DFT results

| Formula | System | Method | Average volume per atom [Å3/atom] | measured |
|---|---|---|---|---|
| spinel titanium disulphide | +2% (110) biaxial strain | GFN1-xTB (tight binding) | 19.3 | unstrained TiS2 (C2/m): volume = 39.12 Å³/atom (diffraction) |